DFT results

Calculations on ScPb₂NbO₆ (Pmm2, No. 25) (-2% (010) biaxial strain) with MACE-MPA-0 (machine-learned potential) yield an atomic volume of 14 Å³ per atom. With r2SCAN meta-GGA, we obtain for InI (Cmcm) (+1.6% uniaxial strain along [010], other dimensions held) a harmonic mean of the directional hole effective masses of 0.287 m_e, an elastic strain energy of 0.706 meV per atom and a σ (uniaxial, tension positive) of 0.392 GPa. With PBE+D3(BJ), we obtain for Ga2NP (Cm) (+1.5% uniaxial strain along [001], other dimensions held) an elastic strain energy of 2.009 meV per atom and a σ (uniaxial, tension positive) of 2.721 GPa. With DFT (PBEsol), we obtain for Al4PAs2Sb (Pm) (-0.75% biaxial strain in the (010) plane) an atomic volume of 23 Å³ per atom. With r2SCAN meta-GGA, we obtain for MgN₂ (I4/mmm, No. 139) an atomic volume of 10 Å³ per atom. With r2SCAN meta-GGA, we obtain for VTa₂C₃ (P3̄m1, No. 164) a N(E) within ~0.2 eV of EF of 0.398 states/eV per atom. Calculations on Zr2CN (P4/mmm) (+1.5% uniaxial strain along [001]) with MACE-MPA-0 (machine-learned potential) yield an elastic strain energy of 4.019 meV per atom and a σ (uniaxial, tension positive) of 6.695 GPa. With DFT (PBE), we obtain for PtCdC2 (P4/nmm) (at 15 GPa) an atomic volume of 13 Å³ per atom. With MACE-MPA-0 (machine-learned potential), we obtain for Be₂Ge (Fm3̄m, No. 225) (+2.25% (110) biaxial strain) an atomic volume of 13 Å³ per atom. Calculations on ScMnSe₃ (C2/m, No. 12) with DFT-LDA yield a calculated band-gap energy of 0.0 eV. With PET-OMat-S (machine-learned potential), we obtain for ZrIr₄In (F4̄3m, No. 216) a heat of formation of -0.3 eV/atom. In experiments on TiPtSi (Pnma), a = 6.336, b = 3.802, c = 7.337 Å (powder XRD, on the paper's own axes). Calculations on TiPtSi (Pnma) (+1.6% biaxial strain in the (001) plane) with DFT (PBE) yield a lattice parameter a of 6.476 Å, a b lattice parameter of 3.878 Å, a lattice parameter c of 7.315 Å, a density ρ of 9.801 g/cm^3, a mean distance to the closest neighbouring atom of 2.485 Å and a shortest Ti nearest-neighbour distance of 2.648 Å. Calculations on a sheet of C (uniaxial strain of -1% in the sheet plane, transverse to the shortest primitive vector) with PW91 (remark: doubtful: the k-mesh, or the interpolation on it, may be too coarse) yield an elastic strain energy of 2.032 meV per atom and a uniaxial stress (tension positive) of -2.968 N/m. With DFT (PBEsol), we obtain for NiCu (Fdd2, No. 43) an atomic volume of 11 Å³ per atom. Calculations on Mo2SSe3 (P3m1) with rSCAN yield a harmonic mean of the directional hole effective masses of 0.887 m_e. With GFN1-xTB (tight binding), we obtain for WTiS₃Se (P3m1, No. 156) a K0 of 56 GPa. Calculations on ZnHg₃S₄ (Cm, No. 8) with DFT (PBEsol) yield an average distance from the Hg site to its 4 nearest neighbors of 2.542 Å. Calculations on Si₂CGe (P3m1, No. 156) (-1% (0001) biaxial strain) with DFT (PBEsol) yield a lattice parameter a of 3.344 Å, a lattice parameter c of 18.19 Å, a density ρ of 3.982 g/cm^3, a mean distance to the closest neighbouring atom of 2.051 Å, a shortest C nearest-neighbour distance of 1.893 Å and a longest C–neighbour distance in the first coordination sphere of 2.006 Å. Measurements on unstrained TaSi2 (P6422) find a volume of 14.47 Å³/atom (diffraction). Calculations on C40 TaSi₂ (uniaxial strain ε = +1.5% along [11̄00]) with DFT (PBEsol) yield an atomic volume of 14 Å³ per atom. With MACE-MPA-0 (machine-learned potential), we obtain for MnFe₂CoGe₂ (P3m1, No. 156) a heat of formation of -0.2 eV/atom. Calculations on Hf₃MoC₄ (Pm3̄m, No. 221) with r2SCAN meta-GGA yield a N(E) within ~0.2 eV of EF of 0.328 states/eV per atom, a GH of 197.7 GPa, an E_Hill of 478.1 GPa, a single-crystal elastic constant C11 of 556.8 GPa, a single-crystal elastic constant C12 of 133.0 GPa and a single-crystal elastic constant C44 of 188.7 GPa. Calculations on Zn₂Sn₂C₃ (R3m, No. 160) with DFT (PBEsol) yield a N(E) within ~0.2 eV of EF of 0.146 states/eV per atom. Calculations on PbSi₆C₇ (R3m, No. 160) (-0.5% (0001) biaxial strain) with GFN1-xTB (tight binding) yield a calculated band-gap energy of 1.3 eV. Calculations on PdIn (Pm-3m) with MACE-MPA-0 (machine-learned potential) yield a GH of 23.69 GPa, an E_Hill of 66.08 GPa, a single-crystal elastic constant C11 of 116.9 GPa, a single-crystal elastic constant C12 of 98.43 GPa, a single-crystal elastic constant C44 of 43.62 GPa and a polycrystalline Poisson's ratio ν (Hill average) of 0.395. Calculations on Mg2InSbO2 (I4/mmm) (at 4 GPa) with WC yield a N(E) within ~0.2 eV of EF of 0.178 states/eV per atom. With r2SCAN meta-GGA, we obtain for CdZn3S2Te2 (Cmm2) (+2% biaxial strain in the (010) plane, other dimensions held) an elastic strain energy of 7.266 meV per atom and an average in-plane stress (tensile positive) of 2.368 GPa. Measurements on ZrTiO4 (alloy, Pbcn) at ambient pressure find a band gap of 3.65 eV (diffuse reflectance at room temperature). Calculations on ZrTiO₄ (P4̄m2, No. 115) (at a pressure of 8 GPa) with revTPSS yield a calculated band-gap energy of 2.5 eV. Calculations on Bi₂RuFeO₆ (R3, No. 146) (uniaxial strain ε = -0.8% along [0001]) with r2SCAN meta-GGA yield a total magnetic moment per atom of 0.6 μB/atom. With MACE-MPA-0 (machine-learned potential), we obtain for Zr₄Ti₃N₇ (C2/m, No. 12) (+1% (001) biaxial strain) an atomic volume of 11 Å³ per atom. In experiments on unstrained ThNi2P2 (P4/nmm), a = 4.085, c = 9.08 Å (Guinier X-ray powder diffraction). Calculations on ThNi₂P₂ (P4/nmm, No. 129) (+0.75% (100) biaxial strain) with r2SCAN meta-GGA yield a lattice parameter c of 9.023 Å, a density ρ of 8.978 g/cm^3, a mean distance to the closest neighbouring atom of 2.449 Å, a shortest P nearest-neighbour distance of 2.273 Å, a longest P–neighbour distance in the first coordination sphere of 2.368 Å and a (100) out-of-plane strain of -0.758 %. Calculations on Pb₂TiSnO₆ (Pmm2, No. 25) (+0.75% (100) biaxial strain) with DFT (PBE) yield a calculated minimum direct band gap of 1.836 eV. Calculations on a sheet of In₃Ga₅Se₈ (biaxially strained in plane by +1%) with HSE06@PBE yield a conduction band minimum below the vacuum level of 3.7 eV.